Computed values

rVV10 gives S2 Se4 Sn3 [P3m1] (under uniaxial strain of +1% in the [0001] direction, other dimensions fixed) a lowest ω<sub>opt</sub>(Γ) (< 0 if imaginary) of 20.09 1/cm. PBEsol predicts that In2Ga3As5 [Imm2] has a lowest ω<sub>opt</sub>(Γ) (< 0 if imaginary) of 45.23 1/cm, a direction-averaged lattice contribution to the thermal conductivity at 300 K of 13.24 W/(m K) and a mean κ<sub>lat</sub> of the monoisotopic crystal at T = 300 K of 13.30 W/(m K). PET-MAD-S 1.6 (machine-learned potential) gives Al2 In4 N5 P1 [P3m1] a lowest ω<sub>opt</sub>(Γ) (< 0 if imaginary) of 45.87 1/cm. HSE06 predicts that Cd2 Ge1 O4 [I-42m] has a lowest ω<sub>opt</sub>(Γ) (< 0 if imaginary) of 92.16 1/cm. r2SCAN+rVV10 predicts that H1 I2 K1 Sn1 [P2<sub>1</sub>/m] (same cell size and shape as KSnFI<sub>2</sub>) has a lowest ω<sub>opt</sub>(Γ) (< 0 if imaginary) of 21.42 1/cm. PET-OMat-S (machine-learned potential) predicts that Au2 In1 Zr3 [P4/mmm] has a lowest ω<sub>opt</sub>(Γ) (< 0 if imaginary) of 56.29 1/cm. PBEsol gives Ag1 Au2 In6 Ni3 [R-3] (+4.5% biaxial strain parallel to (0001), zero out-of-plane strain) a lowest ω<sub>opt</sub>(Γ) (< 0 if imaginary) of 55.53 1/cm. MACE-MPA-0 (machine-learned potential) gives C2 Nb3 [P4/mbm] (same cell size and shape as Nb<sub>3</sub>B<sub>2</sub>) a lowest ω<sub>opt</sub>(Γ) (< 0 if imaginary) of 100.8 1/cm. LDA predicts that In1 Mn1 Pd2 [Fm-3m] (under an applied pressure of 10 GPa) has a lowest ω<sub>opt</sub>(Γ) (< 0 if imaginary) of 144.9 1/cm. r²SCAN gives Cd4 S1 Se2 Te1 [R3m] (+2% (10-10) biaxial strain) a lowest ω<sub>opt</sub>(Γ) (< 0 if imaginary) of 24.81 1/cm. r²SCAN predicts that Cl1 Cs3 I2 [P-3m1] has a lowest ω<sub>opt</sub>(Γ) (< 0 if imaginary) of 34.95 1/cm. WC gives WC-type ZrTe (uniaxially strained by +0.75% along [11-20]) a lowest ω<sub>opt</sub>(Γ) (< 0 if imaginary) of 200.1 1/cm. r²SCAN predicts that Al1 As5 B2 Ga2 [Cm] has a lowest ω<sub>opt</sub>(Γ) (< 0 if imaginary) of 71.93 1/cm. PBEsol predicts that Al3 As2 Ga1 P2 [Pmm2] has a lowest ω<sub>opt</sub>(Γ) (< 0 if imaginary) of 77.12 1/cm, a direction-averaged lattice contribution to the thermal conductivity at 300 K of 32.31 W/(m K) and a mean κ<sub>lat</sub> of the monoisotopic crystal at T = 300 K of 32.62 W/(m K). optB86b-vdW predicts that Se1 Tl2 [P-3m1] has a lowest ω<sub>opt</sub>(Γ) (< 0 if imaginary) of 54.32 1/cm. PBEsol predicts that CdBaB₂O₅ [C2] (cell parameters taken from BaMgB₂O₅) has a lowest ω<sub>opt</sub>(Γ) (< 0 if imaginary) of 40.83 1/cm, a direction-averaged optical dielectric constant of 3.308 and a n<sub>∞</sub> (orientational average) of 1.819. PBEsol predicts that Ag2 B1 Li6 [Fm-3m] has a lowest ω<sub>opt</sub>(Γ) (< 0 if imaginary) of 37.25 1/cm. PBEsol predicts that Ba1 Cd1 Pt2 [R-3m] has a lowest ω<sub>opt</sub>(Γ) (< 0 if imaginary) of 45.74 1/cm. PBEsol predicts that K1 S3 Sn1 [P-1] has a lowest ω<sub>opt</sub>(Γ) (< 0 if imaginary) of 58.30 1/cm, a direction-averaged optical dielectric constant of 5.489 and a n<sub>∞</sub> (orientational average) of 2.343. AM05 gives Cu3 Ir1 [Pmmm] a lowest ω<sub>opt</sub>(Γ) (< 0 if imaginary) of 99.73 1/cm. PBEsol gives C1 Ge3 Hf1 Si3 [Pmm2] a lowest ω<sub>opt</sub>(Γ) (< 0 if imaginary) of -45.14 1/cm. PBEsol predicts that kesterite Cu<sub>2</sub>ZnSnSe<sub>4</sub> (-1% (001) biaxial strain) has a lowest ω<sub>opt</sub>(Γ) (< 0 if imaginary) of 58.76 1/cm, a direction-averaged lattice contribution to the thermal conductivity at 300 K of 7.690 W/(m K), a lattice thermal conductivity perpendicular to the c axis at 300 K of 7.662 W/(m K), a c-axis lattice thermal conductivity at 300 K of 7.745 W/(m K) and a mean κ<sub>lat</sub> of the monoisotopic crystal at T = 300 K of 7.806 W/(m K). In the lab, unstrained Cu2ZnSnSe4 (I-4) shows a thermal conductivity of 3.3 W/(m K) (300 K) and a thermal conductivity of 3.2 W/(m K). r²SCAN gives SiGe3O8 [P2/m] a lowest ω<sub>opt</sub>(Γ) (< 0 if imaginary) of 170.9 1/cm, a direction-averaged lattice contribution to the thermal conductivity at 300 K of 38.51 W/(m K) and a mean κ<sub>lat</sub> of the monoisotopic crystal at T = 300 K of 40.43 W/(m K). HSE06 gives Ag2 Mg1 Si2 Sr1 [P-3m1] a lowest ω<sub>opt</sub>(Γ) (< 0 if imaginary) of 67.63 1/cm. PET-MAD-S 1.6 (machine-learned potential) gives Al4 As4 In1 N1 [R3m] (same cell size and shape as InGa<sub>4</sub>NAs<sub>4</sub>) a lowest ω<sub>opt</sub>(Γ) (< 0 if imaginary) of 46.26 1/cm. PET-MAD-S 1.6 (machine-learned potential) predicts that In6P3As2Sb [Pmm2] has a lowest ω<sub>opt</sub>(Γ) (< 0 if imaginary) of 36.81 1/cm, a direction-averaged lattice contribution to the thermal conductivity at 300 K of 14.85 W/(m K) and a mean κ<sub>lat</sub> of the monoisotopic crystal at T = 300 K of 14.90 W/(m K). r²SCAN gives ordered W<sub>0.8</sub>Mo<sub>0.2</sub> [Fmmm] a lowest ω<sub>opt</sub>(Γ) (< 0 if imaginary) of 80.06 1/cm. r²SCAN gives NaAgGa2Te4 [I-4] (-2.25% biaxial strain in the (001) plane, other dimensions held) a lowest ω<sub>opt</sub>(Γ) (< 0 if imaginary) of 18.54 1/cm. HSE06 gives Cu2 Pd1 Zn4 [I4/mmm] a lowest ω<sub>opt</sub>(Γ) (< 0 if imaginary) of 43.06 1/cm. PBEsol gives As4 Ga3 In4 P3 [R3m] a lowest ω<sub>opt</sub>(Γ) (< 0 if imaginary) of 29.12 1/cm. PET-OMat-S (machine-learned potential) predicts that Ag2 C1 Sc2 [R-3m] has a lowest ω<sub>opt</sub>(Γ) (< 0 if imaginary) of 66.15 1/cm. PET-OMat-S (machine-learned potential) predicts that Cu5 Sn1 [C2/m] has a lowest ω<sub>opt</sub>(Γ) (< 0 if imaginary) of 79.88 1/cm.